Simulation summary

Compound, Symmetry, System, Method, Remark, Result, observed
LaAlTe2, Pm, -1.2% uniaxial strain along [001], DFT-LDA, -, "energy relative to the unstrained cell 1.341 meV/atom; uniaxial stress, positive in tension -1.291 GPa", -
MnCu4Se4, #121, -, N12, -, theoretical band gap 0.00 eV, -
Cu4SnSb, R-3m, -, PET-OMAD-S (machine-learned potential), -, bulk modulus 96 GPa, -
SnAlAgTe4, #82, -, GGA-PBEsol, -, volume 32.1 Å³ per atom, -
AlInScN3, #156, -, LDA (VWN), -, theoretical smallest direct gap 2.081 eV, -
ZrSiC2, P3m1, at 2.5 GPa, PET-OMat-S+D3(BJ) (machine-learned potential), -, volume 13.0 Å³ per atom, -
ordered In0.6Al0.4P0.2Sb0.8, #160, "(0001) biaxial strain, ε = +3%", PET-OMat-S (machine-learned potential), -, lowest optical phonon at the zone centre (negative if imaginary) 25.36 cm⁻¹, -
Ag3RbTe2, #164, "(0001) biaxial strain, ε = +1.6%", DFT-LDA, doubtful: it relaxed to a cell whose proportions differ from the given one's by over 8%, volume 31.0 Å³ per atom, unstrained Ag3RbTe2 (C2/m): volume = 28.47 Å³/atom (diffraction)